- Al<sub>7</sub>CCl<sub>12</sub> (#148): PBE+D3(BJ) (remark: doubtful: it includes the strain energy of another functional's geometry) enthalpy of formation -0.96 eV atom⁻¹
- BN (#42), uniaxial strain ε = -2% along [010]: rev-vdW-DF2 volume per atom 8.8 Å³ per atom; vs expt.: unstrained BN (F-43m): volume 5.91 Å³/atom (diffraction)
- hexagonal NiSe (P63/mmc), at 7.5 GPa: r2SCAN wavenumber of the lowest-lying optical phonon at the Brillouin zone centre (negative if imaginary) 119.4 cm⁻¹
- ZrTi2VO8 (Cmm2): revPBE largest single-site spin moment (m<sub>max</sub>) 0.929 μB
- Cr<sub>3</sub>S<sub>4</sub>, freestanding sheet: RPBE magnetic moment 1.35 μB per atom
- BiLiO<sub>2</sub> (#166): LDA enthalpy of formation -1.58 eV atom⁻¹
- SnGe<sub>3</sub> (#156), +1% (11-20) biaxial strain: LDA density of states within about 0.2 eV of the Fermi energy 0.096 states/eV per atom, strain energy 1.881 meV per atom, direction-averaged in-plane stress σ<sub>ip</sub> (positive for tension) 1.318 GPa
- SnAg<sub>2</sub>Au (#187): PBEsol modulus of rigidity (Hill average) 13.68 GPa, VRH Young's modulus 39.23 GPa, stiffness matrix element C11 122.2 GPa, stiffness matrix element C12 89.72 GPa, stiffness matrix element C13 79.43 GPa, stiffness matrix element C33 144.7 GPa